DFT results

formula  symmetry  system  theory  result  observed
La3LuO6  P3m1  +3.6% uniaxial strain along [0001], other dimensions held  r2SCAN meta-GGA  average nearest-neighbour interatomic distance 2.367 Å; smallest first-neighbour distance of lutetium 2.180 Å; largest Lu–ligand distance in the first coordination shell 2.264 Å  -
La4Se3O4  Amm2  -  PBEsol0  average volume per atom 20.5 Å³ per atom  volume = 21.19 Å³/atom (diffraction)